First-principles data

Pb<sub>2</sub>Cd<sub>3</sub>SSe<sub>4</sub> (space group #44) / HSE06 / calculated lowest direct bandgap: 1.772 eV
Ge<sub>7</sub>Si (space group #8), +2.25% shear deformation between [100] and [010] / PBEsol (remark: doubtful: the gap is so narrow that the bands may be crossed or inverted) / calculated lowest direct bandgap: 0.125 eV
InGa<sub>3</sub>P<sub>4</sub> (space group #6), at 3 gigapascals / WC / calculated lowest direct bandgap: 1.071 eV
SrBePH (space group P3m1) / r²SCAN+D3(BJ) / calculated lowest direct bandgap: 2.699 eV
Pb<sub>3</sub>Sn<sub>3</sub>S<sub>4</sub>Se<sub>2</sub> (space group #156), uniaxially strained by -1% along [0001] / r2SCAN / calculated lowest direct bandgap: 0.181 eV
Li3Cl2At (space group Imm2), +2.4% biaxial strain in the (001) plane / PBEsol / calculated lowest direct bandgap: 3.395 eV
perovskite KZnF3 (space group Pm-3m), +1.5% biaxial strain in the (001) plane / evGW0@PBEsol / calculated lowest direct bandgap: 9.710 eV
CaMo<sub>2</sub>O<sub>4</sub> (space group #141), uniaxially strained by +2.4% along [100] / r²SCANh / calculated lowest direct bandgap: 1.899 eV / maximum local spin moment: 2.275 μB
LiInSeS (space group #24) / HSE06 / calculated lowest direct bandgap: 2.927 eV / harmonic mean of the directional hole effective masses: 0.526 m_e
InB<sub>4</sub>NAs<sub>4</sub> (space group #160) / PBEsol+D3(BJ) / calculated lowest direct bandgap: 0.271 eV
Ba2ZrS2Se2 (space group I4/mmm) / PBEsol0 / calculated lowest direct bandgap: 1.786 eV
GaBAs2 (space group R3m), +1% biaxial strain in the (10-10) plane, other dimensions held / WC / calculated lowest direct bandgap: 0.225 eV
HgPb3Se3Te (space group R3m), at 2 GPa / HSE06 / calculated lowest direct bandgap: 0.744 eV
CsCl-type strontium monotelluride / GW (G₀W₀@r²SCAN) / calculated lowest direct bandgap: 1.558 eV; vs expt.: SrTe (Fm-3m): smallest direct gap = 3.6 eV (optical spectroscopy)
In<sub>2</sub>B<sub>2</sub>P<sub>3</sub>As (space group #160) / HISS / calculated lowest direct bandgap: 0.363 eV / harmonic mean of the directional hole effective masses: 0.226 m_e
CaBe<sub>2</sub>PAs (space group #107) / HSEsol / calculated lowest direct bandgap: 1.338 eV
hafnium(IV) oxide (space group #137), biaxial ε<sub>∥</sub> = +1.5%, (110) plane / HSE06 / calculated lowest direct bandgap: 6.407 eV; vs expt.: unstrained HfO2 (phase not stated): smallest direct gap = 5.9 eV
SnSiO4 (space group P-421m) / evGW@r²SCAN / calculated lowest direct bandgap: 5.143 eV
BaSrCaTeO<sub>6</sub> (space group #8) / HSE06 / calculated lowest direct bandgap: 5.409 eV
Na2PbGeBr6 (space group R3), at 3 GPa / r2SCAN / calculated lowest direct bandgap: 2.577 eV
HfPt<sub>2</sub>O<sub>6</sub> (space group #162) / HSE06 / calculated lowest direct bandgap: 3.368 eV
Hf2SSe3 (space group P-1) / rVV10 / calculated lowest direct bandgap: 0.503 eV; vs expt.: Hf2SSe3 (alloy, P-3m1): band gap = 1.35 eV (300 K, optical absorption edge)
Na<sub>2</sub>CsNbO<sub>4</sub> (space group #121) / HSE06 / calculated lowest direct bandgap: 5.460 eV
Cd<sub>2</sub>SiSeS<sub>3</sub> (space group #1) / DD-r²SCANH / calculated lowest direct bandgap: 3.523 eV